Simulation summary

With r2SCAN+D3(BJ), we obtain for Ge2BiSbSe6 (R3, No. 146) an enthalpy of formation of -0.3 eV per atom.
With MACE-MPA-0 (machine-learned potential), we obtain for V2MoPd (P4/nmm) a c44 of 47.98 GPa, a Poisson's ratio (Hill) of 0.370, an aggregate compressional wave velocity VP of 5.858 km/s, a polycrystalline transverse sound velocity of 2.664 km/s and a θD from the mean sound velocity of 366.0 K.
With r2SCAN meta-GGA, we obtain for SnHfSi2O8 (Cmmm, No. 65) a cell volume per atom of 10 Å³/atom.
With PET-MAD-S 1.6+D3(BJ) (machine-learned potential), we obtain for LiYBr4 (C2/m, No. 12) a bulk modulus B of 14 GPa.
With DFT (PBEsol), we obtain for Ca2RuNiGe2 (P-4m2, No. 115) a bulk modulus B of 67 GPa.
Calculations on Zn2NiCu (P4/mmm) with HSE06 hybrid DFT (remark: doubtful: it includes the strain energy of another functional's geometry) yield an enthalpy of formation of -0.2 eV per atom.
Calculations on Y3MgPt4Sb4 (P-43m, No. 215) with PET-OMAD-S (machine-learned potential) yield a polycrystalline transverse sound velocity of 2.208 km/s and a θD from the mean sound velocity of 259.6 K.
With MACE-MPA-0 (machine-learned potential), we obtain for ScZn2SbO6 (R3, No. 146) (+3.6% uniaxial strain parallel to [0001]) a strain energy of 8.115 meV/atom and a uniaxial stress σ (positive in tension) of 6.030 GPa.
Calculations on Mo2Al (P-3m1) with DFT (PBEsol) yield a lowest optical phonon frequency at Γ (imaginary shown as negative) of 189.5 cm⁻¹, an e-ph resistivity at 300 K (I ∥ ab) of 12.45 micro-ohm cm, a phonon-limited electrical resistivity ρc at 300 K of 19.10 micro-ohm cm, a dimensionless electron–phonon coupling λel-ph of 0.458 and an electron MFP at 300 K of 7.271 nm.
With r2SCAN0, we obtain for In2AlN3 (P-3m1, No. 164) a calculated band gap of 3.3 eV.
Calculations on AgGaO2 (C2/m, No. 12) with GW (G₀W₀@r2SCAN) yield a calculated band gap of 2.1 eV. Experiment gives AgGaO2 (R-3m) an optical gap of 2.38 eV (optical onset).
With HSEsol, we obtain for rock-salt ZrC (Fm-3m) (-1% uniaxial strain along [111]) a calculated band gap of 0.0 eV.
Calculations on TiSeTe (P-3m1, No. 164) with rVV10 yield a calculated band gap of 0.0 eV.
With r2SCAN meta-GGA, we obtain for MgSb2 (Immm, No. 71) a density of states N(E) averaged over approximately EF ± 0.2 eV of 0.362 states/eV per atom.
With DFT (PBEsol), we obtain for Rb2SeCl4I2 (I4/m, No. 87) a G_VRH of 2.70 GPa, a Young's modulus E in the Hill approximation of 7.46 GPa, a c11 of 19.21 GPa, a c12 of 6.92 GPa and a c13 of 9.25 GPa.
Calculations on SrAgSCl (P4/nmm, No. 129) (-2.4% uniaxial strain parallel to [001]) with DFT (PBEsol) yield a lowest optical phonon frequency at Γ (imaginary shown as negative) of 37.14 cm⁻¹.
Calculations on AgSnF3 (P1) with DFT (PBEsol) yield a ρ of 6.071 g cm⁻³, a ⟨dNN⟩ of 2.178 Å, a unit-cell edge length a of 3.462 Å, a length of lattice vector b of 4.697 Å, a unit cell dimension c of 5.217 Å and a first-shell ⟨d⟩ at the F site of 2.371 Å.
With rev-vdW-DF2+U, we obtain for Fe2P2O7 (C2/m, No. 12) a magnetic moment of 0.7 μB per atom.
With r2SCAN meta-GGA, we obtain for InSnSb (P63mc, No. 186) (+1.2% uniaxial strain parallel to [0001]) a density of states N(E) averaged over approximately EF ± 0.2 eV of 0.384 states/eV per atom, a strain energy of 0.644 meV/atom and a uniaxial stress σ (positive in tension) of 0.472 GPa.
With PET-OMat-S (machine-learned potential), we obtain for TaNbCN (Pmm2, No. 25) a cell volume per atom of 11 Å³/atom.
Calculations on AlB2-type HfB2 (P6/mmm) with DFT (PBEsol) (remark: doubtful: two programs disagree under PBEsol) yield a phonon-limited electrical resistivity ρc at 300 K of 5.505 micro-ohm cm. In the lab, HfB2 (P6/mmm) shows a resistivity of 9 μΩ cm (hexagonal).
Calculations on CoPdCu2N (P4/mmm, No. 123) (-3% biaxial strain parallel to (001)) with AM05 yield a degree of spin polarisation around EF of -63.75 %, a maximum site-projected spin moment of 1.310 μB and an average in-plane stress (tensile positive) of -11.46 GPa.
Calculations on KRbGa2Te4 (I422, No. 97) with rSCAN yield a cell volume per atom of 34 Å³/atom.
With r2SCAN+SOC, we obtain for Y2AsBi (P4/nmm) a cell volume per atom of 32 Å³/atom.